Task: estimate the PET-MAD-S 1.6 (machine-learned potential) result for AgTlSe2 (R-3m) (+2.4% biaxial strain in the (11-20) plane) (remark: without LO-TO splitting).
Answer: top optical phonon 118 cm⁻¹

Task: estimate the r2SCAN result for Cd5STe4 (I-4, #82) (+3.38% shear strain between [001] and [110]).
Answer: lowest optical phonon at the zone centre (negative if imaginary) 41.29 cm⁻¹

Q: What does HISS give for AsBi3NbTa3 (Cm, #8)?
A: The theoretical band gap is 0.00 eV.

Q: What does Stillinger-Weber (force field) give for TeZn (-2.4% uniaxial strain along [110])?
A: The energy relative to the unstrained cell is 2.826 meV/atom and the uniaxial stress, positive in tension is -1.364 GPa.

Task: estimate the SevenNet-l3i5 (machine-learned potential) result for BaEu4Li (P4/mmm, #123).
Answer: shear modulus (Hill average) 5.66 GPa, Young's modulus (Hill average) 14.12 GPa, elastic constant C11 18.07 GPa, elastic constant C12 2.15 GPa, elastic constant C13 7.60 GPa and elastic constant C33 13.30 GPa

Q: What does HSE06 give for Al2AsGaP2 (P3m1, #156) (+2% uniaxial strain along [11-20])?
A: The theoretical band gap is 1.97 eV.

Task: estimate the PBEsol result for MgLaAuZn (Imm2).
Answer: density of states within about 0.4 eV of the Fermi level 0.532 states/eV per atom and highest zone-centre vibration of the computed cell 193.1 cm⁻¹

Q: What does r2SCAN give for Al2As4Ba2Sr (C2/m, #12)?
A: The mean distance from the Sr site to its 10 nearest neighbours is 3.322 Å.

Q: What does PET-OMAD-S (machine-learned potential) give for Sr2HfS4 (Pbam) (-0.5% uniaxial strain along [010])?
A: The volume is 24.0 Å³ per atom.

Q: What does PET-OMat-S (machine-learned potential) give for Al2Cu2IrMo2Ni (P-4m2, #115) (remark: doubtful: it relaxed to a cell whose proportions differ from the given one's by over 8%)?
A: The lowest optical phonon at the zone centre (negative if imaginary) is 75.22 cm⁻¹.

Q: What does LDA give for Y2S2Se (Immm)?
A: The mean electron mass is 0.41 electron masses.

Q: What does HSE12s give for In3Mg (Fmmm, #69)?
A: The density of states within about 0.4 eV of the Fermi level is 0.362 states/eV per atom.

Task: estimate the HSE06+D3(BJ) result for NbPt2S2Se4 (P3m1, #156) (remark: doubtful: it includes the strain energy of another functional's geometry).
Answer: energy of formation -0.61 eV per atom

Task: estimate the PBEsol result for AlAuPd2 (P4/mmm, #123).
Answer: elastic constant C13 162.4 GPa, elastic constant C33 213.2 GPa, elastic constant C44 81.76 GPa, Drude plasma energy (mean over directions) 6.593 eV, Drude plasma energy (in the basal plane) 6.178 eV and Drude plasma energy (along c) 7.353 eV

Q: What does r2SCAN give for B19 PtV (+1.6% uniaxial strain along [010], other dimensions held)?
A: The lowest optical phonon at the zone centre (negative if imaginary) is 65.16 cm⁻¹.

Measurements on unstrained Ba3O8V2 (R-3m) find a volume of 15.88 Å³/atom (diffraction).
Task: estimate the BLYP result for palmierite-type Ba3O8V2 (-0.5% biaxial strain in the (0001) plane).
Answer: volume 16.9 Å³ per atom

Q: What does PBEsol+D3(BJ) give for Ag2NaSe2Tl (P-3m1, #164) (remark: doubtful: it relaxed to a cell whose proportions differ from the given one's by over 8%)?
A: The volume is 21.4 Å³ per atom.

Task: estimate the r2SCAN+rVV10 result for STe4Zn5 (I-4, #82).
Answer: volume 26.1 Å³ per atom

Q: What does LDA give for LiNbTe2 (P63/mmc, #194)?
A: The lowest optical phonon at the zone centre (negative if imaginary) is 36.84 cm⁻¹.

Q: What does WC give for MgNOSc (P4/mmm, #123) (at 12 GPa)?
A: The theoretical band gap is 0.69 eV.

Task: estimate the PBEsol+SOC result for MnO3Sr2 (Immm, #71).
Answer: density of states within about 0.2 eV of the Fermi level 0.179 states/eV per atom, largest spin moment on one atom 3.192 μB and largest orbital moment on one atom, in size 0.022 μB

Q: What does PBEsol give for Br3CsIn (Imm2, #44) (-4.5% biaxial strain in the (001) plane) (remark: without LO-TO splitting)?
A: The top optical phonon is 233 cm⁻¹.

Task: estimate the AM05 result for AuGeY2 (Amm2, #38).
Answer: theoretical band gap 0.00 eV

Task: estimate the HSE06 result for Bi3CsZn4 (P4/mmm, #123).
Answer: volume 30.4 Å³ per atom